First-principles data

Task: estimate the r²SCAN+U result for Lu<sub>2</sub>Fe<sub>2</sub>O<sub>7</sub> (space group Fd-3m).
Answer: interband ε2 (0.5 eV) 7.3, interband ε2 (0.75 eV) 11, interband ε2 (1 eV) 10, interband ε2 (1.25 eV) 6.7, interband ε2 (1.5 eV) 4.2 and interband ε2 (2 eV) 2.8

Q: What does r²SCAN+rVV10 give for K<sub>2</sub>Na<sub>2</sub>Sn<sub>3</sub>S<sub>8</sub> (space group C2/c)?
A: The volume is 25 Å³/atom.

Q: What does r²SCAN+rVV10 give for Sr<sub>3</sub>Y<sub>3</sub>ScSe<sub>8</sub> (space group R-3m)?
A: The energy of formation is -2.2 eV/atom.

Q: What does DFT (r2SCAN) give for Sc4Pd2AuIn (space group R-3m)?
A: The nearest neighbours (Sc–Au) is 2.82 Å, the nearest neighbours (Sc–Pd) is 2.83 Å and the nearest neighbours (Sc–In) is 2.97 Å.

Task: estimate the DFT (r2SCAN) result for Sr<sub>2</sub>Pt<sub>2</sub>Ga (space group C2/c).
Answer: plasma frequency 2.15 eV, rms Fermi velocity 4.14 ×10⁵ m/s, resistivity times mean free path 51.4 ×10⁻¹⁶ Ω m², lowest plasma frequency 1.66 eV, highest plasma frequency 2.76 eV and resistivity times mean free path along best axis 34.5 ×10⁻¹⁶ Ω m²

Q: What does DFT (r2SCAN) give for Ca<sub>2</sub>IrAgN (space group P4/mmm) (remark: metallic, and in good metals electrons carry most of the heat)?
A: The bulk over shear modulus is 1.87, the longitudinal sound speed is 4.69 km/s, the transverse sound speed is 2.62 km/s, the mean sound speed is 2.92 km/s, the Debye temperature is 324 K and the minimum lattice thermal conductivity is 0.77 W/(m K).

Task: estimate the hybrid DFT (HSE06) result for Fr<sub>3</sub>ZnF<sub>6</sub> (space group Fm-3m).
Answer: computed least direct gap 0.43 eV

Task: estimate the DFT (r2SCAN) result for TiV<sub>2</sub>Ga (space group P4<sub>2</sub>/mmc).
Answer: net moment 0.0 μB/atom

Task: estimate the DFT (r2SCAN) result for CuAuGa<sub>2</sub>Se<sub>4</sub> (space group I-4).
Answer: density 6.42 g/cm³

Q: What does DFT (r2SCAN) give for BaPbO3 (space group Imma)?
A: The volume is 16 Å³/atom.
Experimentally, it has a volume of 15.44 Å³/atom (diffraction).

Task: estimate the r²SCAN+U result for In<sub>2</sub>GaVO<sub>6</sub> (space group R3).
Answer: elastic constant (C15) -9.1 GPa

Q: What does DFT (r2SCAN) give for LaNi4Cu8 (space group I4/mmm)?
A: The shear modulus is 49.2 GPa, the Young's modulus is 132 GPa, the Poisson ratio is 0.35, the density is 8.76 g/cm³, the hydrostatic bulk modulus is 143 GPa and the universal anisotropy index is 0.98.

Q: What does DFT (r2SCAN) give for Ti<sub>2</sub>Rh<sub>3</sub>Sn<sub>2</sub> (space group R3m)?
A: The net spin moment (with spin-orbit coupling) is 0.99 μB per formula unit.

Q: What does DFT (r2SCAN) give for Ta<sub>2</sub>Nb<sub>2</sub>In (space group C2/m)?
A: The mean Bader charge (Ta) is 0.06 e, the mean Bader charge (Nb) is 0.20 e and the mean Bader charge (In) is -0.53 e.

Task: estimate the r²SCAN+rVV10 result for BaZr4Te8 (space group R-3m).
Answer: states at the Fermi level 0.38 per eV per atom

Q: What does r²SCAN+SOC give for SrCuSbS<sub>3</sub> (space group Pbam)?
A: The valence spin splitting is 0.00 meV, the valence spin splitting coefficient α is 0.00 eV Å, the conduction spin splitting is 0.00 meV and the conduction spin splitting coefficient α is 0.00 eV Å.

Task: estimate the r²SCAN shifted to the HSE06 gap result for CsPm(SO<sub>4</sub>)<sub>2</sub> (space group P-3).
Answer: refractive index at long wavelengths 1.55, electronic permittivity 2.40, refractive index at 589 nm 1.56, birefringence at long wavelengths 0.016, birefringence at 589 nm 0.017 and Abbe number 67

Task: estimate the r²SCAN+rVV10 result for ZnPuCl<sub>6</sub> (space group P-31m).
Answer: effective density of valence states at 300 K 1.5e+20 per cm³, distance to the next valence band of its spin 0.25 eV and distance to the valence top of the other spin 0.39 eV

Q: What does r²SCAN+U give for Li2CaMnCl6 (space group No. 146)?
A: The effective density of valence states at 300 K is 8.6e+20 per cm³, the distance to the next valence band of its spin is 0.00 eV and the distance to the valence top of the other spin is 0.70 eV.

Task: estimate the r²SCAN+rVV10 result for Tl<sub>3</sub>TmBi<sub>2</sub>Te<sub>6</sub> (space group C2/m).
Answer: volume 34 Å³/atom

Task: estimate the DFT (r2SCAN) result for perovskite RbPdF<sub>3</sub>.
Answer: elastic constant (C11) 153 GPa, elastic constant (C12) 36.0 GPa and elastic constant (C44) 18.8 GPa

Q: What does DFT (r2SCAN) give for Cs3HS2O8 (space group C2/m)?
A: The elastic constant (C46) is -4.3 GPa.

Task: estimate the r²SCAN+U result for Cs<sub>2</sub>RbCo<sub>2</sub>F<sub>7</sub> (space group Imm2).
Answer: largest spin moment within a sphere 2.63 μB and best other order less best altermagnet -26 meV per magnetic atom

Q: What does DFT (r2SCAN) give for NbPdGe (space group Pnma)?
A: The shear modulus is 65.8 GPa, the Young's modulus is 177 GPa, the Poisson ratio is 0.34, the density is 9.49 g/cm³, the hydrostatic bulk modulus is 187 GPa and the universal anisotropy index is 1.0.